Calculated properties

formula	space group	functional	result	experiment
Ba2NaPo4Tl	I-42m, tetragonal	r²SCAN+rVV10	volume per atom 37 Å³/atom	-
BaSr2PbSe4	Pmmm	r²SCAN+rVV10	calculated density 5.50 g/cm³; formation energy ΔE_cp relative to the most competing phases 21 meV/atom; E_coh 4.44 eV per atom	-
Cd3Mg5O18Ta4	P3, trigonal	r²SCAN+rVV10	formation energy -2.8 eV per atom	-
LiRuSn4	I4/mcm	DFT (r2SCAN)	volume per atom 21 Å³/atom	volume = 20.43 Å³/atom (diffraction)